compound  space group  method  bulk modulus [GPa]  measured
orthorhombic Zn5Mn  Cmmm, #65  r2SCAN meta-GGA  92  -
orthorhombic Hf3CN2  Immm, #71  r2SCAN meta-GGA  269  -
tetragonal Ru5MnV4  P4/mmm, #123  r2SCAN meta-GGA  233  -
tetragonal Tl6SCl4  P4/mnc, #128  r2SCAN+rVV10  23  -
C4H8N2OS  P21/c  r2SCAN+rVV10  14  -
monoclinic Mg(NO3)2·6H2O  P2_1/c, #14  r2SCAN+rVV10  24  -
tetragonal SnF4 (stannic fluoride)  I4_1/amd, #141  r2SCAN meta-GGA  82  -
C16H12O  P-1  r2SCAN+rVV10  11  -
tetragonal Al2Pt2FeMnTi2  P-4m2, #115  r2SCAN meta-GGA  197  -
monoclinic Bi3Pt2Ca2  C2/m, #12  r2SCAN+rVV10  71  -
orthorhombic ZnSrOSe  Pnma, #62  r2SCAN meta-GGA  62  -
orthorhombic AgCs2Cl3  Pnma, #62  r2SCAN+rVV10  19  -
tetragonal IrRh4Cr3  I4/mmm, #139  r2SCAN meta-GGA  216  -
orthorhombic Ga3AuY4  Pmm2, #25  r2SCAN meta-GGA  76  -
rhombohedral Ba3Mn2O8 (barium hypomanganate)  R-3m, #166  r2SCAN+U  79  -
orthorhombic V2Ta2GaSe8  Imm2, #44  r2SCAN meta-GGA  60  -
orthorhombic InZn6Ag  Pmm2, #25  r2SCAN meta-GGA  65  -
Hf2Ga2Al3  C2/m  r2SCAN meta-GGA  119  -
Lu3Al5O12  Ia-3d  r2SCAN meta-GGA  194  bulk modulus = 189 GPa (single crystal, from single-crystal elastic constants)
Yb2Zn17  R-3m  r2SCAN meta-GGA  86  -
Sr9Sn3N2  P-3m1  r2SCAN meta-GGA  34  -
hexagonal Fe6LaSi6  P6/mmm, #191  r2SCAN meta-GGA  138  -
orthorhombic ordered Mg1.5Zn1.5Al4  Immm, #71  r2SCAN meta-GGA  67  -
hexagonal AlPtZr  P-62c, #190  r2SCAN meta-GGA  166  -
orthorhombic OsTb2B6  Pbam, #55  r2SCAN meta-GGA  216  -
orthorhombic V3Nb3Sb2  Pmm2, #25  r2SCAN meta-GGA  179  -
orthorhombic ReTb2C2  Pnma, #62  r2SCAN meta-GGA  130  -
orthorhombic PdCo2P  Cmcm, #63  r2SCAN meta-GGA  195  -
monoclinic NiGe (nickel monogermanide)  C2/m, #12  r2SCAN meta-GGA  151  -
C2H6ClCuSe  P21/c  r2SCAN+rVV10  15  -
orthorhombic NiCoGe  Pnma, #62  r2SCAN meta-GGA  182  -
triclinic NaSb5O8  P-1, #2  r2SCAN meta-GGA  24  -